Calculations on beta-AgLi in Pm-3m with GGA-PBE yield a density ρ of 5.942 g cm⁻³, an avg. NN distance r_NN of 2.752 Å, a cell parameter a of 3.178 Å and a ⟨d⟩ from the Ag site to its 8 NNs of 2.752 Å. Experiment gives it a density of 5.99 g/cm³ (CsCl type) and a = 3.174 Å (cubic).
Calculations on Pd5La in P6/mmm with r2SCAN+rVV10 yield an average volume per atom of 18 Å³/atom. Measurements on it find a volume of 17.97 Å³/atom (diffraction).
Calculations on SnGaLu in Imma (at 4.5 GPa) with r²SCAN yield a calculated energy gap of 0.0 eV.
Calculations on MgCl2 in Pnnm with GGA-PBEsol yield a Debye temperature derived from elastic moduli of 355.9 K.
Calculations on MoW in R3 (-0.5% uniaxial strain along [1-100]) with GGA-PBE yield a mean density of states in a window of roughly ±0.2 eV centred on E_F of 0.423 states/eV per atom, an energy relative to the unstrained structure of 0.427 meV/atom and a uniaxial stress (tension positive) of -1.363 GPa.
With GLLB-SC, we obtain for AlTlH4 in I4/mcm an orientationally averaged effective hole mass (harmonic average) of 0.515 m_0.
Calculations on LuInGa2O6 in P-3m1 with r²SCAN yield a bulk elastic modulus of 194 GPa.
Calculations on ZnSe with rSCAN yield an average volume per atom of 23 Å³/atom. As measured, it has a volume of 22.76 Å³/atom (diffraction).
With GGA-PBEsol, we obtain for ZrGeO4 in C2/m a minimum optical phonon frequency ω_min at the Γ point (imaginary modes negative) of 86.61 cm⁻¹.
With rev-vdW-DF2, we obtain for Sn3Y in Fm-3m (remark: doubtful: the cell is unstable against strain in DFT) a stiffness matrix element C11 of 17.02 GPa, a stiffness matrix element C12 of 65.71 GPa and a stiffness matrix element C44 of 7.07 GPa.
Calculations on Zn2SSe in P3m1 with GGA-PBEsol yield a cell parameter a of 3.879 Å, a unit-cell parameter c of 6.376 Å, a density ρ of 4.834 g cm⁻³ and an avg. NN distance r_NN of 2.351 Å.
Calculations on MoWSe4 in P-6m2 with optB88-vdW yield an average volume per atom of 21 Å³/atom.
Calculations on AlGa3N4 in Cm (+2.4% uniaxial strain along [001]) with GFN1-xTB (tight binding) yield an energy relative to the unstrained structure of 3.252 meV/atom and a uniaxial stress (tension positive) of 3.382 GPa.
Calculations on α-quartz SiO2 (-2% uniaxial strain along [0001]) with GGA-PBEsol yield an ε_s of 5. Experimentally, unstrained SiO2 (α-quartz, P3121) has a static permittivity of 4.6 (single crystal).
Calculations on TiS in P63/mmc (-1.5% uniaxial strain along [11-20]) with SevenNet-0 (machine-learned potential) yield a minimum optical phonon frequency ω_min at the Γ point (imaginary modes negative) of 179.1 cm⁻¹.
Calculations on Mo2VSc in P2/m with revPBE yield a ΔE_f of 0.1 eV atom⁻¹.
Calculations on ZnK2SiH8 in P3m1 with r2SCAN+D3(BJ) yield an average volume per atom of 17 Å³/atom.
With PBE+D3(BJ), we obtain for TiPt2Se6 in P-3m1 a cell parameter a of 3.688 Å, a unit-cell parameter c of 15.66 Å, a density ρ of 8.211 g cm⁻³, an avg. NN distance r_NN of 2.534 Å, a minimum distance from Ti to its nearest neighbors of 2.589 Å and a largest Ti–ligand distance in the first coordination shell of 2.589 Å.
Calculations on VMoS3Te in Pmn2_1 with optB88-vdW yield a calculated energy gap of 0.0 eV.
Calculations on LiSbTe2 in R3m with GGA-PBE yield a ΔE_f of -0.3 eV atom⁻¹.
With GGA-PBE, we obtain for ZnCdPb6Se8 in P2/m a ΔE_f of -0.5 eV atom⁻¹.
Calculations on InCu2ScO4 in P2/m (-0.5% biaxial strain in the (001) plane) with GGA-PBE yield an average volume per atom of 14 Å³/atom.
Calculations on Fe2LaPbO6 in R32 with SCAN yield a net magnetic moment μ of 0.8 Bohr magnetons per atom.
Calculations on AlIn3B2P6 in Cm with HSE06@PBE yield a calculated direct gap E_g,dir of 1.261 eV.